Formula  Symmetry  Case  expt.  Method  Remark  Result
Ca5OS4  I4/mmm  -  -  PBEsol  -  D<sub>calc</sub> 2.742 g/cm³; average distance from each atom to its closest neighbor 2.619 Å; lattice parameter along the a axis 3.915 Å; unit cell dimension c 27.23 Å; average distance from the Ca site to its first coordination shell 2.728 Å
ordered In<sub>0.75</sub>Ga<sub>0.25</sub>As  #160  (0001) biaxial strain, ε = +1.6%  -  MACE-MPA-0 (machine-learned potential)  -  softest optical mode frequency at q = 0 (negative if unstable) 36.94 cm^-1
ZnAl<sub>2</sub>GeN<sub>4</sub>  #6  -  -  PBEsol  -  D<sub>calc</sub> 4.704 g/cm³; average distance from each atom to its closest neighbor 1.871 Å; lattice parameter along the a axis 5.099 Å; cell length b 3.122 Å; unit cell dimension c 5.499 Å; angle between the a and c axes of the conventional cell 90.03 degrees
Li<sub>3</sub>PSeS<sub>3</sub>  #8  -  -  LDA  -  computed energy band gap 2.40 eV
SiO2  P6222  +2% uniaxial strain along [0001]  -  r2SCAN  -  average transverse strain -0.828 %
27R-SiC  R3m  +1.6% uniaxial strain along [11-20]  -  PET-MAD-S 1.6 (machine-learned potential)  -  E<sub>strain</sub> 3.429 meV per atom; tension-positive uniaxial stress 6.591 GPa
altaite (PbTe)  -  -  smallest direct gap 0.32 eV (rocksalt, 300 K)  GW (G₀W₀@PBE)  -  computed minimum direct energy gap 0.924 eV
manganese nickel oxide MnNiO<sub>2</sub>  #123  -  -  MACE-MPA-0 (machine-learned potential)  -  atomic volume 10.6 Å³/atom
TiYAl2O6  Imm2  -  -  HSE06  -  computed energy band gap 2.97 eV
Ti2Sn  P63/mmc  at 10 GPa  Ti2Sn (hP6, P63/mmc) at ambient pressure: a = 4.65 Å  PBEsol  -  lattice parameter along the a axis 4.587 Å; unit cell dimension c 5.429 Å; D<sub>calc</sub> 7.200 g/cm³; average distance from each atom to its closest neighbor 2.670 Å; minimum first-shell coordination distance d<sub>min</sub> of Ti 2.648 Å; longest center-to-vertex distance in the Ti coordination polyhedron 2.976 Å
KAlMo2O8  P-3m1  +2.4% biaxial strain in the (0001) plane  -  PET-OMat-S (machine-learned potential)  -  atomic volume 17.1 Å³/atom
1T-PtSe<sub>2</sub>  #164  (0001) biaxial strain, ε = -1%  -  LDA  -  near-Fermi-level density of states (DOS, window half-width ≈ 0.2 eV) 0.254 states/eV per atom; average electron speed at the Fermi level 4.749 10⁵ m/s
lead indium vanadium oxide Pb<sub>2</sub>InVO<sub>6</sub>  #25  (001) biaxial strain, ε = +1%  -  rev-vdW-DF2  -  longest center-to-vertex distance in the O coordination polyhedron 2.361 Å; out-of-plane strain ε<sub>⊥</sub> for the (001) orientation -1.666 %
Ni  #225  -  C12 154.9 GPa (fcc, 298 K), C44 124.2 GPa (single crystal, 300 K), ordered moment 0.6 μB (fcc, for Ni, 0 K, neutron diffraction), Poisson's ratio 0.31 (fcc), longitudinal speed of sound 5630 m/s (from measured elastic properties), transverse speed of sound 2.96 km/s (293 K, isotropic solid)  PBEsol  -  c<sub>12</sub> 183.2 GPa; c<sub>44</sub> 148.9 GPa; maximum site-projected spin moment 0.653 μ_B; ν (Hill average) 0.296; v<sub>L</sub> (polycrystal) 6.283 km/s; polycrystalline transverse sound velocity 3.384 km/s
ω-Nb  #191  -  -  PBE  without LO-TO splitting  maximum zone-center phonon frequency (no LO-TO splitting) 190 cm^-1
SrPd2Ge2  I4/mmm  at 8 GPa  -  revTPSS  -  near-Fermi-level density of states (DOS, window half-width ≈ 0.2 eV) 0.566 states/eV per atom
PtCu5Al2  R-3m  at 2 GPa  -  BLYP  -  near-Fermi-level density of states (DOS, window half-width ≈ 0.2 eV) 0.255 states/eV per atom
MgCdAsCl  #187  -  -  PET-OMAD-S (machine-learned potential)  -  c<sub>44</sub> 15.76 GPa; ν (Hill average) 0.356; v<sub>L</sub> (polycrystal) 4.143 km/s; polycrystalline transverse sound velocity 1.959 km/s; θ<sub>D</sub>^el 224.4 K
LiZnPS<sub>4</sub>  #82  pressurized to 0.5 GPa  LiZnPS4 (I-4) at ambient pressure: band gap 3.38 eV (powder, optical gap)  PBEsol  -  computed energy band gap 2.57 eV
FePtNiGa  F-43m  -  -  PBEsol  -  near-Fermi-level density of states (DOS, window half-width ≈ 0.2 eV) 0.986 states/eV per atom; average electron speed at the Fermi level 2.869 10⁵ m/s; DOS spin polarization near E<sub>F</sub> -53.71 %; maximum site-projected spin moment 2.895 μ_B
cobalt chromium silicide CoCrSi<sub>2</sub>  #4  sheared by +6.75% between the [001] and [010] axes  -  MACE-MPA-0 (machine-learned potential)  -  E<sub>strain</sub> 16.84 meV per atom; shear stress σ<sub>s</sub> 6.835 GPa
hexagonal GdCl<sub>3</sub>  -  -1% [0001] uniaxial strain  unstrained GdCl3 (P63/m): saturation moment per atom 1.75 μB  r2SCAN  -  magnetic moment 1.75 μ_B/atom
palladium nickel silicide PdNiSi<sub>2</sub>  #26  -0.8% [100] uniaxial strain  -  PBEsol  -  longest center-to-vertex distance in the Si coordination polyhedron 2.697 Å; average transverse strain 0.319 %
calcite-type NiCO<sub>3</sub>  -  spin-paired calculation  NiCO3 (R-3c): density 4.39 g/cm³ (anhydrous); NiCO3 (calcite structure, R-3c): a = 4.602, c = 14.729 Å (powder, 300 K, energy-dispersive XRD)  r2SCAN  -  lattice parameter along the a axis 4.552 Å; unit cell dimension c 14.68 Å; D<sub>calc</sub> 4.491 g/cm³; average distance from each atom to its closest neighbor 1.444 Å